compound & symmetry & functional & V/N [Å^3/atom] & expt. \\
\hline
hexagonal caesium magnesium bromide (CsMgBr₃) & P6₃/mmc & PBE & 35.1 & - \\
Li$_{3}$Cu$_{2}$O$_{4}$ & C2/m, #12 & r²SCAN & 9.7 & volume 9.74 Å³/atom (diffraction) \\
PbBiFeTiO$_{6}$ & Imm2, #44 & r2SCAN+U & 13.4 & - \\
YbAuGe & P6$_{3}$/mmc, #194 & PBE & 21.5 & YbAuGe (Pnma): volume 20.48 Å³/atom (diffraction) \\